DFT results

| crystal | space group | system | method | remark | result | observed |
|---|---|---|---|---|---|---|
| GeSi2O6 | C2, #5 | Ga incorporated on the Ge sublattice, substitution level 1/4 | MACE-MPA-0 (machine-learned potential) | - | substitution energy 0.94 eV | - |
| In3GaP4 | Amm2 | - | r²SCAN | - | shear modulus (Hill average) 38.13 GPa; Young's modulus (Hill average) 97.15 GPa; Poisson's ratio (Hill average) 0.274; Vickers hardness (empirical estimate) 5.757 GPa; longitudinal speed of sound in a polycrystal 5.167 km/s; transverse speed of sound in a polycrystal 2.883 km/s | - |
| NaNbSeS (11-20) surface | P-6m2, #187 | 8.5 Å thick layer | HSEsol | - | electron affinity 3.58 eV | - |
| ordered Ge0.25Si0.75O2 | P2/m, #10 | - | r²SCAN | - | calculated widest gap near the Fermi level 4.888 eV; calculated gap between filled and empty levels 4.888 eV | - |
| GeSi3C3Sn | P3m1, #156 | neutral Si vacancy (next to 4 C), 32-atom supercell | PBE+D3(BJ) | - | density of states within about 0.4 eV of the Fermi level 0.162 states/eV per atom | - |
| GaAlO3 (11-20) surface | R3c, #161 | 9.8 Å thick layer | PBE+D3 | - | calculated band gap 2.26 eV | GaAlO3 (alloy, R-3c): band gap 6.45 eV (film, XPS energy-loss onset) |
| zircon-type scandium orthoarsenate | - | - | GGA-PBE | - | bulk modulus 141 GPa | - |
| zinc germanium dinitride (ZnGeN2) | P21/c, #14 | (010)-oriented surface, 6.4 Å thick layer | GGA-PBEsol | - | calculated smallest direct gap 1.592 eV | bulk ZnGeN2 (beta-NaFeO2-type orthorhombic, Pna21): band gap 3.4 eV (powder, UV-vis diffuse reflectance) |
| ordered Ga0.6Al0.4As0.8Sb0.2 (010) surface | Imm2, #44 | 6.2 Å thick layer | r²SCAN | - | ionization energy 5.02 eV | - |
| magnesium cobalt sulfide (MgCo2S4) | Fd-3m, #227 | I incorporated on the S sublattice, substitution level 1/16 | rSCAN | - | largest spin moment on one atom 0.447 μB | - |
| TeS3 | Im-3m | P substituting for Te, 1 in 8 | AM05 | - | density of states within about 0.4 eV of the Fermi level 0.552 states/eV per atom | - |
| ordered SnSSe0.5Te0.5 | P3m1, #156 | neutral Te vacancy, pure-element reservoirs, 24-atom supercell | PBE+D3(BJ) | - | formation energy 0.55 eV | - |
| niobium(IV) sulfide (NbS2) | P63/mmc, #194 | - | LDA | doubtful: it includes the strain energy of another functional's geometry | formation energy -1.24 eV per atom | NbS2 (phase not stated): formation enthalpy -356 kJ/mol (298.15 K) |
| AlGa5P2As4 | P1, #1 | - | PET-OMat-S (machine-learned potential) | - | longitudinal speed of sound in a polycrystal 5.176 km/s; transverse speed of sound in a polycrystal 3.035 km/s; elastic Debye temperature 353.6 K | - |
| CsCl-type HfCo (110) surface | - | 13.2 Å thick layer | GGA-PBE | not the ground state; doubtful: it includes the strain energy of another functional's geometry | surface energy 1.78 J/m² | - |
| hexagonal titanium diboride | - | neutral interstitial N atom, 24-atom supercell | r²SCAN | - | density of states within about 0.4 eV of the Fermi level 0.191 states/eV per atom | - |